First-principles data

With DFT (r2SCAN), we obtain for Cu₄O (space group Pmma) an average volume per atom of 11.7 Å^3/atom. With DFT (r2SCAN), we obtain for La₃Sn (space group Pm-3m) an average volume per atom of 32.2 Å^3/atom. When La3Sn (Pm-3m) is measured, the volume is 33.65 Å³/atom (diffraction).